ScZrN2 [P4/mmm, No. 123], uniaxially strained by -1% along [110]
functional: HISS
volume: 11.4 Å³/atom

Co2C [Pnnm, No. 58], uniaxially strained by -1.2% along [100]
functional: HSE06
volume: 8.6 Å³/atom
experiment: unstrained Co2C (Pnnm): volume 9.38 Å³/atom (diffraction)

MgPbZnSnTe4 [P2/m, No. 10]
functional: SG4
volume: 27.8 Å³/atom

MgZn3S4 [R3m]
functional: PET-MAD-S 1.6 (machine-learned potential)
volume: 20.3 Å³/atom

In4Sb3P [Cm]
functional: r2SCAN
volume: 32.7 Å³/atom

AsSAt [P21/m, No. 11]
functional: r2SCAN
volume: 32.7 Å³/atom

Ru3NiSi2 [P-4m2, No. 115]
functional: r2SCAN+rVV10
volume: 14.0 Å³/atom

Zr5Nb [C2/m]
functional: MACE-MPA-0 (machine-learned potential)
volume: 22.4 Å³/atom

Ta4NiIr7 [C2/m, No. 12], (001) plane strained biaxially by +1%
functional: PET-OMat-S (machine-learned potential)
volume: 15.4 Å³/atom

K3Sc2AlSb3H3 [R3, No. 146]
functional: HSE06
volume: 28.5 Å³/atom

SnGeSi [P-3m1, No. 164], (0001) plane strained biaxially by +3%
functional: GFN1-xTB (tight binding)
volume: 27.1 Å³/atom

MgCd5S4Se2 [Cm, No. 8]
functional: WC
volume: 25.4 Å³/atom